{"formula": "KYbSiS4", "sg": "P21", "xc": "DFT-PBE", "spin moment of ytterbium [μ_B]": 0.57}
{"formula": "xenotime ytterbium(III) phosphate", "xc": "r²SCANh", "spin moment of ytterbium [μ_B]": 0.99}
{"formula": "Yb2Ti2O7", "sg": "Fd-3m", "xc": "LAK", "spin moment of ytterbium [μ_B]": 0.92, "lab value": "ordered moment = 0.87 μB (for Yb, neutron powder diffraction)"}